Computed values

| formula | space group | system | method | remark | calculated VBM–CBM gap [eV] | experiment |
|---|---|---|---|---|---|---|
| RhFe₂Ta | I4/mmm, #139 | - | HSEsol | doubtful: it relaxed to a cell whose proportions differ from the given one's by over 8% | 0.00 | - |
| Be₃N₂ | P6₃/mmc, #194 | (0001) plane strained biaxially by +2.4% | DFT (LDA) | - | 3.44 | Be3N2 (Ia-3): band gap = 3.8 eV (film, ellipsometry) |
| CuC₂As₃ | Cmcm, #63 | - | HSE06+D3(BJ) | - | 0.00 | - |
| Ti3S2Se4 | P3m1 | -0.5% biaxial strain in the (0001) plane | HSE06+D3(BJ) | - | 0.00 | - |
| BiCaO₂I | Cmcm, #63 | - | MS1 | - | 3.19 | - |
| Bi₃Sr₆I₂Br | C2/m, #12 | - | HISS | - | 1.60 | - |
| CdBaOPo | P6₃mc, #186 | (101̄0) plane strained biaxially by +1.5% | DD-RSH-CAM | doubtful: the k-mesh, or the interpolation on it, may be too coarse | 1.40 | - |
| NaCl-type ScS | - | under uniaxial strain of +3.6% in the [110] direction, other dimensions fixed | TPSS | - | 0.00 | unstrained ScS (Fm-3m): band gap = 0 eV (a metal, no gap) |
| TiScSi | P4/nmm, #129 | - | mBEEF | - | 0.00 | - |
| AlNiCoNb | F4̄3m, #216 | under uniaxial strain of -1% in the [111] direction | hybrid DFT (HSE06) | - | 0.00 | - |
| Hf₂CCd | R3m, #160 | lattice fixed to that of Hf₂CSn | hybrid DFT (HSE06) | - | 0.00 | - |
| Ge4SF6 | R3 | - | HSE06+D3(BJ) | - | 4.16 | - |
| Sn2PtS3Te3 | P3m1 | - | hybrid DFT (HSE06) | - | 0.00 | - |
| AuK₅O₂Se | P4/mmm, #123 | - | hybrid DFT (HSE06) | - | 2.61 | - |
| Be₂PN₃ | Cmc2₁, #36 | at 5 GPa | TASK | - | 6.16 | - |
| CdCN₂ | R3̄m, #166 | sheared by +3.6% between the [112̄0] and [11̄00] axes | r²SCAN+D3(BJ) | - | 2.76 | - |
| ScCuS2 | P-421m | - | evGW0@r²SCAN | - | 1.87 | ScCuS2 (P3m1): band gap = 2.05 eV (powder, diffuse reflection spectroscopy) |
| CuLaMgP₂ | P3m1, #156 | (112̄0) plane strained biaxially by -1.6% | DFT (r2SCAN) | - | 0.71 | - |
| ordered PbSe₀.₅S₁.₅ | Fmm2, #42 | - | DFT-PBEsol | - | 0.00 | - |
| PdCaSi | P4/nmm, #129 | - | hybrid DFT (HSE06) | - | 0.00 | - |
| CdSiN2 | I-42d | -2.25% biaxial strain in the (001) plane | hybrid DFT (HSE06) | - | 3.09 | - |
| ordered In₀.₅Ga₀.₅As₀.₂₅Sb₀.₂₅P₀.₅ | Pm, #6 | at 0.5 GPa | HISS | - | 1.08 | - |
| ordered Mg₀.₅Zn₀.₅Se₀.₅S₀.₅ | P1, #1 | (001) plane strained biaxially by -2.4% | B3LYP | - | 3.23 | - |
| ordered Mg₀.₂₅Cd₀.₇₅Se₀.₂₅Te₀.₂₅S₀.₅ | Amm2, #38 | - | hybrid DFT (HSE06) | - | 1.68 | - |